With PET-OMat-S (machine-learned potential), we obtain for titanite-type CaGe2O5 [C2/c] (-3% uniaxial strain along [010], other dimensions held) an energy relative to the unstrained structure of 9.457 meV per atom and a uniaxial stress (+ tensile, − compressive) of -8.709 GPa.
Calculations on ordered Be2Zr0.5Ti0.5 [#71] ((001)-plane biaxial strain: -0.5%) with HSE06 (remark: without LO-TO splitting) yield a highest optical phonon frequency at Γ of 627 1/cm.
With DD-RSH-CAM, we obtain for ordered Mg0.25Zn0.75Te [#215] ((110)-plane biaxial strain: -1.5%) a calculated band gap of 2.71 eV. Experiment gives unstrained Mg0.25Zn0.75Te (alloy, F-43m) a band gap of 2.4 eV (UV-vis-NIR transmittance).
With PBEsol, we obtain for TiGe [#71] a density ρ of 6.170 g/cm3, an average distance from each atom to its closest neighbor of 2.628 Å, a lattice parameter along the a axis of 2.881 Å, a cell parameter along the b axis of 8.091 Å, a lattice parameter c of 11.13 Å and an average distance from the Ti site to its 4 nearest neighbors of 2.658 Å. Measurements on TiGe (orthorhombic, Pmm2) find a density of 5.86 g/cm³.
Calculations on SrCaMgAsSb [#36] with HSE06 yield a lattice parameter along the a axis of 4.499 Å, a cell parameter along the b axis of 17.16 Å, a lattice parameter c of 7.677 Å, a density ρ of 3.909 g/cm3, an average distance from each atom to its closest neighbor of 2.865 Å and an average distance between Mg and its 4 nearest neighbours of 2.790 Å.
Calculations on BeCuGaTe3 [#8] with PBEsol yield a polycrystalline shear wave velocity of 2.287 km/s and a Debye temperature derived from elastic moduli of 259.1 K.
Calculations on ordered Mg0.5Zn0.5SiSb1.5P0.5 [#1] (uniaxial [001] strain of -1.6%) with PBEsol+D3(BJ) yield a calculated minimum direct energy gap of 0.556 eV.
Calculations on HfPb2GeO8 [#35] with HSE06 yield a calculated band gap of 1.78 eV.
With PBEsol+D3(BJ)-ATM, we obtain for CaCdAsH [#186] a Debye temperature derived from elastic moduli of 335.7 K.
With HSE06, we obtain for InAl3N3As [#6] (pressure: 4 GPa) a lowest zone-center optical phonon frequency (negative if imaginary) of 81.21 1/cm.
Calculations on CdSbAs [#156] with HSE06 yield a density of states within about 0.2 eV of the Fermi energy of 0.318 states/eV per atom and a mean carrier speed at the Fermi energy of 9.116 10⁵ m/s.
Calculations on HfSe2 [R-3m] (at 2 GPa) with rev-vdW-DF2 yield a V/N of 24.2 Å3/atom.
Calculations on Y4AgZn [#123] with r²SCAN+D3(BJ)+SOC yield a V/N of 26.5 Å3/atom.
Calculations on W2TiMoTe8 [P-6m2] (+1.5% uniaxial strain along [11-20], other dimensions held) with r²SCAN+SOC yield a density of states within about 0.4 eV of the Fermi energy of 0.215 states/eV per atom.
With MACE-MPA-0 (machine-learned potential), we obtain for Pb2GaNbO6 [P4/mmm] a bulk modulus K of 160 GPa.
With optB86b-vdW, we obtain for Cd3Zn2Sn [#123] (remark: doubtful: it includes the strain energy of another functional's geometry) a heat of formation of 0.08 eV atom⁻¹.